[SevenNet-0 (machine-learned potential)] CdFeC2O6 (R-3): bulk modulus B_0 = 87 GPa
[PET-MAD-S 1.6 (machine-learned potential)] ordered PbI1.5Br0.5 (P-3m1): elastic constant C11 = -109.7 GPa, elastic constant C12 = 190.8 GPa, elastic constant C13 = 6.94 GPa, elastic constant C33 = 29.70 GPa, elastic constant C44 = -3.41 GPa
[HSE06 hybrid DFT] ScCa2TaO6 (Fm-3m), on the lattice of ScPb2TaO6 (remark: doubtful): hole effective mass (harmonic mean over directions) = 1.277 m0
[SevenNet-l3i5 (machine-learned potential)] Mn2Zr2CSn2 (I4/mmm): lowest optical-branch frequency at the BZ center (negative for an imaginary mode) = 71.40 cm⁻¹
[r2SCAN meta-GGA] SrCrS2 (P4/nmm): electronic DOS in a window of about ±0.2 eV centered on the Fermi energy = 0.140 states/eV per atom, spin polarization ratio near the Fermi energy = 99.29 %, maximum spin magnetic moment on a single atom = 3.644 μ_B
[r2SCAN meta-GGA] hexagonal close-packed molybdenum: ρ = 9.949 g/cm3, average nearest-neighbour interatomic distance = 2.739 angstrom, unit-cell parameter a = 2.739 angstrom, unit-cell parameter c = 4.929 angstrom, minimum distance from Mo to any other atom = 2.739 angstrom [measured: Mo (bcc, Im-3m): density 10.2 g/cm³ (298 K)]
[DFT (PBEsol)] Au2HgSiS3Se (Cm) (remark: doubtful): bulk modulus B_0 = 33 GPa
[HSE06 hybrid DFT] TiMo2TaSi4 (Pmm2), -2.4% biaxial strain in the (100) plane: calculated bandgap = 0.0 eV
[DFT (PBEsol)] VWZn (P3m1), -2% biaxial strain in the (11-20) plane: mean atomic volume = 14 Å³/atom
[HSE06 hybrid DFT] Sr2CaCl6 (C2/m): calculated min. direct gap = 6.035 eV, optical transition energy (median) = 10.76 eV
[HSEsol] GdAgS2 (I41md): maximum spin magnetic moment on a single atom = 6.964 μ_B
[rev-vdW-DF2] HfZrTiS6 (Cm): calculated bandgap = 0.4 eV
[PET-OMAD-S (machine-learned potential)] ordered PtIn0.75Al0.25 (I4/mmm) (remark: without LO-TO splitting): highest optical phonon frequency at Γ = 275 cm⁻¹
[r2SCAN meta-GGA] Rb2BaZn2S4 (P-1), P-1 order with 50% unlike pairs: formation energy from the elements = -1.4 eV per atom
[DFT (PBEsol)] CuAg (Pmma), on the lattice of AgAu: electronic DOS in a window of about ±0.2 eV centered on the Fermi energy = 0.346 states/eV per atom
[HSE06 hybrid DFT] Rb2NaZnF6 (Fm-3m): calculated bandgap = 0.0 eV
[BLYP] ordered TiMnIrGa0.5Al0.5 (P-4m2): magnetization M = 0.2 μ_B/atom
[PBE0-1/3] yttrium fluoride (Pmmn): calculated min. direct gap = 11.05 eV
[SevenNet-0 (machine-learned potential)] ordered Cd0.875Hg0.125Se0.125Te0.875 (Pmm2): G_H = 10.08 GPa, Young's modulus (Voigt–Reuss–Hill average) = 27.61 GPa, Poisson's ratio ν_H in the Hill approximation = 0.369, polycrystalline longitudinal sound velocity = 2.921 km/s, polycrystalline shear wave velocity = 1.331 km/s, Debye temperature derived from elastic moduli = 135.6 K
[DFT (PBEsol)] Ga3BP2Sb2 (Cm), +4.5% shear strain between [100] and [010]: electronic DOS in a window of about ±0.2 eV centered on the Fermi energy = 0.075 states/eV per atom, strain energy = 5.772 meV atom⁻¹, shear stress = 1.936 GPa
[HSE06 hybrid DFT] BaSBr (C2/m) (remark: doubtful: two programs disagree under PBEsol): hole effective mass (harmonic mean over directions) = 2.342 m0
[r2SCAN meta-GGA] CrMn2Ir (Fm-3m) (remark: doubtful: the run may have ended in a false, metastable or unconverged electronic or spin state): mean atomic volume = 15 Å³/atom
[DFT (PBEsol)] TaVSi6C8 (Pm), -3% uniaxial strain along [100]: calculated bandgap = 0.0 eV
[DFT (PBEsol)] BaCuMnSe3 (P21/m): magnetization M = 0.7 μ_B/atom
[DFT (PBEsol)] NiCuO6 (R-3): mean atomic volume = 9 Å³/atom
[DFT (PBEsol)] Li4CoN2 (Immm): polycrystalline shear wave velocity = 3.511 km/s, Debye temperature derived from elastic moduli = 511.4 K
[DFT (PBEsol)] HfPdCo (I4mm): polycrystalline longitudinal sound velocity = 4.307 km/s, polycrystalline shear wave velocity = 1.931 km/s, Debye temperature derived from elastic moduli = 262.3 K
[DFT-LDA] ordered Cs0.5Rb1.5MnSb2 (Amm2): magnetization M = 0.7 μ_B/atom
[MACE-MPA-0 (machine-learned potential)] Sn8Si7C (R3m), at 2 GPa: mean atomic volume = 25 Å³/atom
[r2SCAN meta-GGA] MnFe3Co2Pt4 (Pmm2): electronic DOS in a window of about ±0.2 eV centered on the Fermi energy = 0.638 states/eV per atom, spin polarization ratio near the Fermi energy = -52.93 %, maximum spin magnetic moment on a single atom = 3.647 μ_B
[r2SCAN+rVV10] rhombohedral antimony selenide (R-3m): ρ = 5.872 g/cm3, average nearest-neighbour interatomic distance = 2.832 angstrom, unit-cell parameter a = 4.030 angstrom, unit-cell parameter c = 28.98 angstrom, avg. NN distance at the Sb site (6 neighbors) = 2.891 angstrom [measured: Sb2Se3 (Pnma): density 5.848 g/cm³; Sb2Se3 (R-3m): a = 4.02 Å (film, 15 nm, RHEED)]
[HSE06 hybrid DFT] ordered VPtSe2.5Te1.5 (P3m1): calculated bandgap = 0.0 eV